Calculated properties

Q: What does revM11 give for a Ba-on-Cs substitution in Cs₂Sb₂Al₂O₇ [P3̄m1, No. 164] (site fraction 1/6) (remark: doubtful)?
A: The cell spin magnetic moment is 1 μ_B.

Task: estimate the rVV10 result for ScSbSe₂Te [P1, No. 1].
Answer: calculated largest spacing between adjacent energy levels near the Fermi level 0.304 eV and calculated electronic gap between occupied and empty levels 0.304 eV

Q: What does DFT (r2SCAN) give for W substituting for Zr in ZrNbSi2As2 [P4mm] (1 in 4)?
A: The electronic density of states near the Fermi level (within about 0.4 eV) is 0.255 states/eV per atom.

Task: estimate the DFT-PBEsol result for SrRuNiSi₂ [I4̄m2, No. 119].
Answer: electronic density of states near the Fermi level (within about 0.4 eV) 0.449 states/eV per atom

Task: estimate the hybrid DFT (HSE06) result for the (001) surface of Sc3Se [Cmcm] (16.9 Å film).
Answer: calculated electronic band gap 0.00 eV

Task: estimate the TASK result for a Be-on-Fe substitution in rhombohedral bismuth iron oxide [R3c, No. 161] (site fraction 1/8).
Answer: cell spin magnetic moment 4 μ_B and highest spin magnetic moment among all atomic sites 4.123 μ_B

Task: estimate the r2SCAN+SOC result for the (001) surface plane of Ti₂Ga [Cmcm, No. 63] (d_slab = 9.1 Å).
Answer: electronic density of states near the Fermi level (within about 0.2 eV) 1.352 states/eV per atom

Q: What does DFT-PBEsol give for the (101) surface plane of Ba₅Mg₄In₄ [C2/m, No. 12] (d_slab = 4.7 Å)?
A: The E_surf is 0.56 J/m².

Task: estimate the BEEF-vdW result for NiAlO₄ [Pmmm, No. 47].
Answer: heat of formation -1.42 eV/atom

Q: What does HSE12 give for a thin film exposing the (100) face of potassium trifluoromanganate (~9 Å thick, outermost F replaced by H)?
A: The calculated electronic band gap is 4.12 eV.

Q: What does DFT (r2SCAN) give for NbMo₃Al₄ [I4mm, No. 107]?
A: The V/N is 15.7 Å³ per atom.

Q: What does MACE-MPA-0 (machine-learned potential) give for the (101̄0) surface plane of ScRu₃Sn₂ [P3̄m1, No. 164] (d_slab = 11.7 Å)?
A: The E_surf is 1.89 J/m².

Task: estimate the DFT-PBEsol result for TaWMo2 [Immm].
Answer: electronic density of states near the Fermi level (within about 0.2 eV) 0.417 states/eV per atom and average vF 7.692 10⁵ m/s

Task: estimate the SCAN+rVV10 result for IrSn₂Pb₂ [Pnc2, No. 30] (remark: doubtful).
Answer: index of refraction at 589 nm 3.249 and imaginary part of the refractive index at 589 nm 3.771

Q: What does BLYP give for RhAuIn₄ [P4/mmm, No. 123]?
A: The electronic density of states near the Fermi level (within about 0.2 eV) is 0.473 states/eV per atom.

Task: estimate the optB88-vdW result for the (100) surface plane of MgLu₂Ge₂ [P4/mbm, No. 127] (d_slab = 14.1 Å).
Answer: WF 3.17 eV

Task: estimate the optB86b-vdW result for the (110) surface of CuGaOS [P21/c] (8.9 Å film).
Answer: ionization energy 5.35 eV

Q: What does revTPSS give for a two-dimensional structure of PoHgSe₂ [C2/m, No. 12] (2-layer slab)?
A: The directionally averaged hole effective mass (harmonic mean) is 0.355 m0.

Task: estimate the DFT (r2SCAN) result for CaAsSe₃ [P1, No. 1].
Answer: lattice constant a 5.899 Å, b lattice parameter 5.962 Å and lattice constant c 8.326 Å

Q: What does PBEsol+DMFT give for the (101̄0) surface plane of CoV [P6₃/mmc, No. 194] (d_slab = 4.1 Å)?
A: The maximum PM-phase persistent d-shell moment is 0.530 μ_B, the largest instantaneous d-shell magnetic moment is 1.996 μ_B and the quasiparticle mass enhancement factor m*/mb is 1.537.

Q: What does DFT (r2SCAN) give for Pd₂Cu₂Sn [C2/m, No. 12]?
A: The electronic density of states near the Fermi level (within about 0.2 eV) is 0.363 states/eV per atom.

Task: estimate the DFT-PBEsol result for the (110) surface plane of HfTi₂V₂N₅ [I4/mmm, No. 139] (d_slab = 8.5 Å).
Answer: electronic density of states near the Fermi level (within about 0.2 eV) 0.580 states/eV per atom

Q: What does SG4 give for the (010) surface plane of copper germanium sulphide [Imm2, No. 44] (d_slab = 16.5 Å)?
A: The WF is 4.64 eV.

Q: What does SG4 give for Sc₆Te₂Se [C2/m, No. 12]?
A: The calculated electronic band gap is 0.00 eV.

Task: estimate the DFT-PBEsol result for the (110) surface of Nb3IrPt2 [P4/mmm] (7.9 Å film).
Answer: E_surf 2.86 J/m²

Q: What does HISS give for the (100) surface plane of iron(II) sulphate [Pmn2₁, No. 31] (d_slab = 5.9 Å) (remark: not the ground state)?
A: The electron affinity (EA) is 2.56 eV.

Task: estimate the r2SCAN+D4 result for the (100) surface plane of GaAlNAs [Pmn2₁, No. 31] (d_slab = 3.5 Å).
Answer: electron affinity (EA) 3.38 eV

Task: estimate the r2SCAN+D3(BJ)-ATM result for GaAl₂As₂Sb [Imm2, No. 44].
Answer: heat of formation -0.43 eV/atom

Q: What does DFT (r2SCAN) give for a neutral P-site vacancy in TaNb₃As₂P₂ [C2, No. 5] (calculated in a cell of 32 atoms)?
A: The electronic density of states near the Fermi level (within about 0.4 eV) is 0.355 states/eV per atom.

Task: estimate the DFT (r2SCAN) result for the (101) surface plane of Ba₄AsP [P4/mmm, No. 123] (d_slab = 17.6 Å).
Answer: mean nearest-neighbor separation 3.308 Å, extent of the slab's atomic coordinates along the surface normal 15.78 Å and shortest interatomic contact 3.270 Å

Q: What does mTASK give for a Si-on-O substitution (4-fold site) in CaIrO3-type magnesium metagermanate (site fraction 1/30)?
A: The calculated largest spacing between adjacent energy levels near the Fermi level is 2.413 eV and the calculated electronic gap between occupied and empty levels is 2.413 eV.
Experimentally, undoped MgGeO3 (Pbca) has an optical gap of 5.68 eV (polycrystal, 295 K, diffuse reflectance).

Task: estimate the hybrid DFT (HSE06) result for the (100) surface of SrLaSi3 [Cmcm] (9.0 Å film) (remark: doubtful).
Answer: electronic density of states near the Fermi level (within about 0.2 eV) 0.605 states/eV per atom